{"compound": "monoclinic CoGe", "space_group": "C2/m", "method": "vdW-DF-cx", "electronic density of states near the Fermi level (within about 0.2 eV) [states/eV per atom]": 0.585}
{"compound": "Al4NAsSb2", "space_group": "R3m", "method": "DFT-LDA", "electronic density of states near the Fermi level (within about 0.2 eV) [states/eV per atom]": 0.202}
{"compound": "W3Mo2N5", "space_group": "P-6m2", "system": "[11-20] axis strained by +1.6%, remaining dimensions unchanged", "method": "DFT (PBEsol)", "electronic density of states near the Fermi level (within about 0.2 eV) [states/eV per atom]": 0.567, "strain energy Es [meV/atom]": 4.962, "uniaxial stress (tension positive) [GPa]": 9.789}
{"compound": "Cs2LiAsI6", "space_group": "P4/mmm", "method": "DFT (PBEsol)", "electronic density of states near the Fermi level (within about 0.2 eV) [states/eV per atom]": 0.347}
{"compound": "NbRuCo", "space_group": "Imma", "system": "+1% equibiaxial strain in (100)", "method": "DFT (PBEsol)", "electronic density of states near the Fermi level (within about 0.2 eV) [states/eV per atom]": 1.377, "strain energy Es [meV/atom]": 3.830, "avg. in-plane stress (+ = tension) [GPa]": 4.339}
{"compound": "double perovskite Sr2CuWO6", "system": "P = 10 GPa", "method": "DFT (PBE)", "electronic density of states near the Fermi level (within about 0.2 eV) [states/eV per atom]": 0.130, "spin polarization near EF [%]": -92.71, "maximum local spin moment [Bohr magnetons]": 0.625, "observed": "Sr2CuWO6 (I4/m) at ambient pressure: ordered moment = 0.57 μB (for Cu, 3 K, high-flux neutron powder diffraction)"}
{"compound": "tetragonal SrRuO3", "space_group": "I4/mcm", "system": "+1.6% equibiaxial strain in (001)", "method": "PBE+rVV10L", "electronic density of states near the Fermi level (within about 0.2 eV) [states/eV per atom]": 0.543, "spin polarization near EF [%]": -24.46, "maximum local spin moment [Bohr magnetons]": 1.175, "observed": "unstrained SrRuO3 (perovskite, Pnma): ordered moment = 1.4 μB (for Ru, neutron diffraction)"}
{"compound": "PdAg2Cu3Sn2", "space_group": "Pm", "system": "uniaxial strain ε = -0.8% along [100]", "method": "DFT (PBE)", "electronic density of states near the Fermi level (within about 0.2 eV) [states/eV per atom]": 0.317, "uniaxial stress (tension positive) [GPa]": -0.498}
{"compound": "HfTe2", "space_group": "P63mc", "method": "r2SCAN+rVV10", "electronic density of states near the Fermi level (within about 0.2 eV) [states/eV per atom]": 0.147, "modulus of rigidity (Hill average) [GPa]": 17.06, "modulus of elasticity (Hill average) [GPa]": 42.07, "elastic stiffness constant C11 [GPa]": 79.45, "elastic stiffness constant C12 [GPa]": 15.85, "elastic stiffness constant C13 [GPa]": 8.85}
{"compound": "Ti3V2N5", "space_group": "R-3m", "system": "P = 20 GPa", "method": "WC", "remark": "doubtful", "electronic density of states near the Fermi level (within about 0.2 eV) [states/eV per atom]": 0.468}
{"compound": "NbMoS3Se", "space_group": "P3m1", "method": "rev-vdW-DF2", "electronic density of states near the Fermi level (within about 0.2 eV) [states/eV per atom]": 0.469}
{"compound": "V6AlSb", "space_group": "P-6m2", "system": "P = 7.5 GPa", "method": "DFT (PBEsol)", "electronic density of states near the Fermi level (within about 0.2 eV) [states/eV per atom]": 1.174}